{"compound": "MgCrO4", "space_group": "I41/amd", "system": "(110) surface, 4.7 Å film", "method": "DFT-r2SCAN", "remark": "doubtful", "electron affinity [eV]": 5.8}
{"compound": "WMoSe4", "space_group": "C2/m", "system": "2D form, 1 layer", "method": "PBE+D3(BJ)", "electron affinity [eV]": 3.6}
{"compound": "KNaSe", "space_group": "F-43m", "system": "(110) surface, 12.9 Å film", "method": "DFT-PBEsol", "electron affinity [eV]": 2.2}
{"compound": "4H-Ge", "space_group": "P63/mmc", "system": "(0001) surface, 20.0 Å film, hydrogen-capped", "method": "DFT-r2SCAN", "electron affinity [eV]": 3.9}
{"compound": "SnGeBi4Te8", "space_group": "C2/m", "system": "2D form, 2 layers", "method": "DFT (LDA)", "electron affinity [eV]": 4.6}
{"compound": "M'-YTaO4", "space_group": "P2/c", "system": "(010) surface, 10.8 Å film", "method": "DFT-PBEsol", "electron affinity [eV]": 3.5}
{"compound": "6H-ZnS(10-10) surface", "space_group": "P63mc", "system": "10.9 Å film", "measured": "ZnS (phase not stated): electron affinity 3.9 eV (300 K)", "method": "LAK", "electron affinity [eV]": 3.8}
{"compound": "Bi2Sb2SeTe5(010) surface", "space_group": "Cm", "system": "6.4 Å film", "method": "DFT-PBEsol", "electron affinity [eV]": 4.4}
{"compound": "GeSe2(110) surface", "space_group": "I-42d", "system": "10.7 Å film", "method": "HSE06@PBE", "electron affinity [eV]": 4.4}
{"compound": "α-quartz SiO2(0001) surface", "space_group": "P3221", "system": "5.5 Å film", "measured": "SiO2 (amorphous): electron affinity 0.9 eV (300 K, approximate)", "method": "HSE06@PBE", "electron affinity [eV]": 4.2}
{"compound": "WMoSe3Te", "space_group": "P2/m", "system": "2D form, 2 layers", "method": "DFT (LDA)", "electron affinity [eV]": 4.3}
{"compound": "InGa3Se4", "space_group": "Cm", "system": "sheet, 1 layer", "method": "r2SCAN+D3(BJ)", "remark": "doubtful", "electron affinity [eV]": 3.9}
{"compound": "O'3-NaNiO2(100) surface", "system": "10.1 Å film", "method": "optB88-vdW", "electron affinity [eV]": 5.3}
{"compound": "h-MgO(10-10) surface", "space_group": "P63/mmc", "system": "12.2 Å film", "measured": "MgO (Fm-3m): electron affinity 0.85 eV", "method": "DFT-PBE", "electron affinity [eV]": 2.2}
{"compound": "In3GaN4(010) surface", "space_group": "Cm", "system": "5.2 Å film", "method": "optB88-vdW", "electron affinity [eV]": 4.8}
{"compound": "PbO", "space_group": "P4/nmm", "system": "2D form, 4 layers", "method": "RPBE", "electron affinity [eV]": 2.5}
{"compound": "ZrTiO4(001) surface", "space_group": "C2/m", "system": "19.4 Å film", "method": "AM05", "electron affinity [eV]": 5.0}
{"compound": "Bi2AsSb3Se4Te5", "system": "2D form", "method": "r2SCAN+rVV10", "remark": "doubtful", "electron affinity [eV]": 4.3}
{"compound": "MgZnSe2(10-10) surface", "space_group": "P63mc", "system": "3.5 Å film", "method": "DFT-HSE06", "electron affinity [eV]": 3.0}
{"compound": "Nowotny–Juza LiZnP(110) surface", "system": "14.2 Å film", "method": "PBE+D3(BJ)", "electron affinity [eV]": 3.0}
{"compound": "Li3As(111) surface", "space_group": "Pm-3m", "system": "4.5 Å film", "method": "DFT (LDA)", "electron affinity [eV]": 4.2}
{"compound": "GaAlAs2(11-20) surface", "space_group": "P3m1", "system": "10.1 Å film", "method": "DFT-PBEsol", "electron affinity [eV]": 3.9}
{"compound": "Mg5ZnO6(100) surface", "space_group": "C2/m", "system": "12.8 Å film", "method": "DFT-PBEsol", "electron affinity [eV]": 2.2}
{"compound": "In2NP", "space_group": "R3m", "system": "(11-20) surface, 5.7 Å film", "method": "DFT-r2SCAN", "electron affinity [eV]": 4.5}
{"compound": "wurtzite CdTe(10-10) surface", "space_group": "P63mc", "system": "8.1 Å film", "measured": "CdTe (F-43m): electron affinity 4.28 eV", "method": "DFT-PBE", "electron affinity [eV]": 4.0}
{"compound": "double perovskite Ba2YNbO6(110) surface", "system": "6.0 Å film", "method": "DFT-PBE", "electron affinity [eV]": 2.8}
{"compound": "ZrSiO4(100) surface", "space_group": "I-4m2", "system": "9.3 Å film", "method": "HSE06@PBE", "electron affinity [eV]": 2.2}
{"compound": "In2GaAlSb4(010) surface", "space_group": "Cm", "system": "6.8 Å film", "method": "PW91", "electron affinity [eV]": 4.4}
{"compound": "Sb2S3", "system": "2D form", "method": "DFT-PBE", "electron affinity [eV]": 4.3}
{"compound": "TiVO4(100) surface", "space_group": "Pmn21", "system": "7.4 Å film", "method": "PBE+U", "remark": "doubtful: the result may owe much to the strain of another method's geometry", "electron affinity [eV]": 4.5}
{"compound": "Sn3S2Se4", "space_group": "Cm", "system": "sheet, 2 layers", "method": "HSE06@PBE", "remark": "doubtful", "electron affinity [eV]": 5.0}
{"compound": "rucklidgeite (PbBi2Te4)", "system": "2D form, 1 layer", "method": "LAK", "electron affinity [eV]": 4.0}